HSE06 hybrid DFT gives VPbO2 (space group R-3m, #166) (uniaxially strained by -1% along [11-20]) (remark: doubtful: the cells may be in different spin or electronic states, so their differences needn't come from the stated change) a density of states within about 0.2 eV of the Fermi level of 0.100 states/eV per atom, a spin polarisation near the Fermi level of 20.26 %, an energy relative to the unstrained cell of -8.716 meV/atom and a uniaxial stress, positive in tension of 3.208 GPa.
rSCAN predicts that indium tantalate (space group F-43m, #216) has a volume of 29.5 Å³ per atom. Measurements on InTaO4 (P2/c) find a volume of 11.98 Å³/atom (diffraction).
PBEsol+D3(BJ) predicts that Bi3SbS4F4 (space group Pm, #6) (remark: doubtful: it includes the strain energy of another functional's geometry) has an energy of mixing from BiSF and SbSF in the Pnma structure of 1.788 meV/atom.
DFT-LDA predicts that ordered Mg0.5Zn0.5Se (space group P3m1, #156) has a mean electron mass of 0.13 electron masses.
DFT (PBEsol) gives ScBiO3 (space group Cc) (-3% biaxial strain in the (001) plane) a lattice constant a of 9.532 Å, a lattice constant b of 5.609 Å, a lattice constant c of 10.13 Å, a density of 7.754 g/cm³, a mean distance to the nearest neighbour of 2.100 Å and a shortest distance from Bi to its first shell of neighbours of 2.202 Å.
HSEsol predicts that TaAuCuZn (space group F-43m, #216) has a lowest optical phonon at the zone centre (negative if imaginary) of 125.2 cm⁻¹.
PBEsol+DMFT gives Pt2Ni2CuRu3 (space group Fmmm) (+2% biaxial strain in the (001) plane) a largest lasting moment of a d shell in the paramagnet of 0.441 μB, a largest instantaneous moment of a d shell of 1.626 μB and a mass enhancement of the quasiparticles of 1.393.
HSE06 hybrid DFT gives K2NaIrF6 (space group Fm-3m, #225) a lattice constant a of 8.466 Å, a density of 4.459 g/cm³ and a mean distance to the nearest neighbour of 2.228 Å.
PET-OMat-S (machine-learned potential) gives CaMg2Ga2 (space group I4/mmm, #139) a volume of 23.0 Å³ per atom.
SevenNet-l3i5+D3(BJ) (machine-learned potential) predicts that LaFClI (space group R3m, #160) has an energy of formation of -2.91 eV per atom.
rigid-ion Morse (force field) predicts that SrSnO3 (space group Imma) (+4.5% shear strain between [001] and [100]) (remark: doubtful) has an energy relative to the unstrained cell of 5.210 meV/atom and a shear stress of 3.304 GPa.
PBEsol+DMFT predicts that Co2PtNi (space group I4/mmm, #139) ((100)-plane biaxial strain: -2%) has a largest lasting moment of a d shell in the paramagnet of 1.259 μB, a largest instantaneous moment of a d shell of 1.779 μB and a mass enhancement of the quasiparticles of 2.938.